{"formula": "Si3Fe", "sg": "#225", "xc": "MACE-MPA-0 (machine-learned potential)", "remark": "without LO-TO splitting", "highest phonon wavenumber at q = 0 (without LO–TO splitting) [cm⁻¹]": 299}
{"formula": "ordered TiGa0.5Al0.5", "sg": "#123", "xc": "GGA-PBE", "remark": "without LO-TO splitting", "highest phonon wavenumber at q = 0 (without LO–TO splitting) [cm⁻¹]": 297}
{"formula": "PbSi2CGe2", "sg": "#8", "xc": "PET-OMAD-S (machine-learned potential)", "remark": "without LO-TO splitting", "highest phonon wavenumber at q = 0 (without LO–TO splitting) [cm⁻¹]": 854}
{"formula": "Pt3PdGeSi", "sg": "#51", "xc": "MACE-MPA-0 (machine-learned potential)", "remark": "without LO-TO splitting", "highest phonon wavenumber at q = 0 (without LO–TO splitting) [cm⁻¹]": 316}
{"formula": "AlGaInP3", "sg": "#44", "xc": "GFN1-xTB (tight binding)", "remark": "without LO-TO splitting", "highest phonon wavenumber at q = 0 (without LO–TO splitting) [cm⁻¹]": 380}
{"formula": "calcite-type ZnCO3", "case": "under 5 GPa pressure", "expt.": "ZnCO3 (R-3c) at ambient pressure: highest zone-centre phonon = 1408 cm⁻¹ (powder, Raman)", "xc": "GGA-PBEsol", "remark": "without LO-TO splitting", "highest phonon wavenumber at q = 0 (without LO–TO splitting) [cm⁻¹]": 1428}
{"formula": "InBCO", "case": "atomically thin sheet", "xc": "DFT-LDA", "remark": "without LO-TO splitting", "highest phonon wavenumber at q = 0 (without LO–TO splitting) [cm⁻¹]": 856}
{"formula": "BaAl2SnO6", "sg": "R32", "xc": "MACE-MPA-0 (machine-learned potential)", "remark": "without LO-TO splitting", "highest phonon wavenumber at q = 0 (without LO–TO splitting) [cm⁻¹]": 722}
{"formula": "ordered In0.5Ga0.5Se0.5Te0.5", "sg": "#164", "case": "-1% (0001) biaxial strain", "xc": "PBE+D3(BJ)", "remark": "without LO-TO splitting", "highest phonon wavenumber at q = 0 (without LO–TO splitting) [cm⁻¹]": 251}
{"formula": "CuPt-ordered InGaSb2", "sg": "R3m", "case": "at 4 GPa", "xc": "DFT-LDA", "remark": "without LO-TO splitting", "highest phonon wavenumber at q = 0 (without LO–TO splitting) [cm⁻¹]": 236}
{"formula": "rock-salt TaC", "xc": "GGA-PBEsol", "remark": "without LO-TO splitting", "highest phonon wavenumber at q = 0 (without LO–TO splitting) [cm⁻¹]": 563}
{"formula": "Al2CS", "sg": "#156", "xc": "DFT-LDA", "remark": "without LO-TO splitting", "highest phonon wavenumber at q = 0 (without LO–TO splitting) [cm⁻¹]": 742}
{"formula": "Ga2AlP2As", "sg": "P3m1", "xc": "GFN1-xTB (tight binding)", "remark": "without LO-TO splitting", "highest phonon wavenumber at q = 0 (without LO–TO splitting) [cm⁻¹]": 375}
{"formula": "beta-Si3N4", "case": "uniaxial [0001] strain of +0.75%", "expt.": "unstrained Si3N4 (beta, P63/m): highest zone-centre phonon = 1045 cm⁻¹ (ceramic, 300 K, micro-Raman)", "xc": "non-SCC DFTB (tight binding)", "remark": "without LO-TO splitting", "highest phonon wavenumber at q = 0 (without LO–TO splitting) [cm⁻¹]": 1139}
{"formula": "γ-CuCl", "case": "-0.75% (110) biaxial strain", "expt.": "unstrained CuCl (F-43m): highest zone-centre phonon = 173 cm⁻¹ (single crystal, 80 K, Raman)", "xc": "GFN1-xTB (tight binding)", "remark": "without LO-TO splitting", "highest phonon wavenumber at q = 0 (without LO–TO splitting) [cm⁻¹]": 221}
{"formula": "CdTe", "expt.": "highest zone-centre phonon = 141 cm⁻¹ (Raman scattering)", "xc": "PET-OMAD-S+D3(BJ) (machine-learned potential)", "remark": "without LO-TO splitting", "highest phonon wavenumber at q = 0 (without LO–TO splitting) [cm⁻¹]": 154}